1. rock-salt barium sulfide, +1.5% biaxial strain parallel to (111), zero out-of-plane strain: DFT (r2SCAN) calculated smallest direct gap 2.734 eV [lab value: unstrained BaS (NaCl type, Fm-3m): smallest direct gap = 3.94 eV (single crystal, 2 K, direct gap at X point)]
2. GaAlN2 (R-3m), on the lattice of InAlN2: DFT-PBEsol calculated smallest direct gap 1.538 eV
3. cubic gallium arsenide, pressure: 4 GPa: HSE06@PBE calculated smallest direct gap 1.719 eV [lab value: GaAs (zincblende, F-43m) at ambient pressure: band gap = 1.4 eV]
4. AlBP2 (P-4m2), at 10 GPa: HSEsol calculated smallest direct gap 1.194 eV
5. PbFCl-type SrFBr: hybrid DFT (HSE06) calculated smallest direct gap 6.436 eV
6. cubic perovskite HgCsF3: HSE06@PBE calculated smallest direct gap 5.045 eV
7. CdBeSSe (P3m1): GLLB-SC calculated smallest direct gap 3.341 eV
8. ringwoodite (magnesium orthosilicate): HSE06@PBE calculated smallest direct gap 6.956 eV [lab value: Mg2SiO4 (forsterite, Pnma): band gap = 8.7 eV (300 K, normal-incidence specular reflectance)]
9. Cd4S3Se (P-43m): HSE06@PBE calculated smallest direct gap 1.818 eV
10. AlGaInAs3 (Imm2): WC calculated smallest direct gap 0.441 eV
11. α-alane (aluminum hydride): DFT (r2SCAN) calculated smallest direct gap 3.167 eV [lab value: optical gap = 3.72 eV (powder, UV-vis diffuse reflectance absorption edge)]
12. YKSe2 (R-3m): PW91 calculated smallest direct gap 2.675 eV
13. galena (lead sulfide), pressure: 1.5 GPa: GW (G₀W₀@PBEsol) calculated smallest direct gap 0.670 eV [lab value: PbS (rocksalt, Fm-3m) at ambient pressure: smallest direct gap = 0.41 eV (300 K)]
14. 2H-tin disulfide: DFT (LDA) calculated smallest direct gap 1.616 eV [lab value: smallest direct gap = 2.88 eV (CdI2 type (C6), direct transition, optical absorption)]
15. B2NP (I-42d), biaxially strained by +1.5% in the (110) plane: rVV10 calculated smallest direct gap 2.450 eV
16. calcium cyanamide (R-3m), pressure: 8 GPa: HSE06@PBE calculated smallest direct gap 5.627 eV
17. zinc-blende LiI (F-43m): PBEsol+SOC calculated smallest direct gap 3.984 eV [lab value: LiI (Fm-3m): band gap = 5.9 eV]
18. SnSi3 (Fmm2), +1% biaxial strain parallel to (001), zero out-of-plane strain: r2SCAN0 calculated smallest direct gap 1.549 eV
19. ZnCdS2 (P-4m2), pressure: 2 GPa: DFT-PBEsol calculated smallest direct gap 1.451 eV
20. rock-salt SrSe (Fm-3m), at 6 GPa: GLLB-SC calculated smallest direct gap 4.358 eV [lab value: SrSe (NaCl structure, Fm-3m) at ambient pressure: smallest direct gap = 4.47 eV (2 K, at X)]
21. rock-salt strontium sulfide, biaxially strained by -1.5% in the (001) plane: GW (G₀W₀@PBE) calculated smallest direct gap 4.302 eV [lab value: unstrained SrS (NaCl type, Fm-3m): smallest direct gap = 4.83 eV (single crystal, 2 K, direct gap at X point)]
22. rock-salt CaTe (Fm-3m), -1% biaxial strain in the (111) plane: GW (G₀W₀@PBE) calculated smallest direct gap 3.880 eV
23. GeSi3 (P3m1), +1.6% biaxial strain parallel to (0001), zero out-of-plane strain: GFN1-xTB (tight binding) calculated smallest direct gap 0.639 eV
24. wurtzite boron phosphide (P6_3mc), biaxially strained by +2% in the (0001) plane: hybrid DFT (HSE06) calculated smallest direct gap 3.533 eV [lab value: BP (F-43m): smallest direct gap = 4.25 eV (film, photo- and electroreflectance)]
25. YKS2 (R-3m): DFT-PBE calculated smallest direct gap 2.991 eV
26. lithium fluoride (Fm-3m), +1% uniaxial deformation along [001]: GW (G₀W₀@PBEsol) calculated smallest direct gap 13.48 eV [lab value: unstrained LiF (Fm-3m): band gap = 13.6 eV (direct)]
27. calcite-type ScBO3 (R-3c), at 1.5 GPa: DFT (LDA) calculated smallest direct gap 4.182 eV
28. wurtzite boron nitride, pressure: 8 GPa: HSE06@PBE calculated smallest direct gap 10.09 eV [lab value: BN (hexagonal (h-BN), P63/mmc): smallest direct gap = 6.45 eV (film, doped, 300 K, photocurrent excitation spectroscopy)]
29. GaScN2 (P3m1), biaxially strained by +2% in the (0001) plane: GW (G₀W₀@PBE) calculated smallest direct gap 2.615 eV
30. B1 lead selenide: WC calculated smallest direct gap 0.319 eV [lab value: smallest direct gap = 0.29 eV (rocksalt, 300 K)]
31. In2AlN3 (I-4m2), +3.6% uniaxial strain along [001], other dimensions held: DFT (r2SCAN) calculated smallest direct gap 0.712 eV
32. CaAlSiH (P3m1), -3% biaxial strain in the (0001) plane, other dimensions held: DFT-PBEsol calculated smallest direct gap 1.313 eV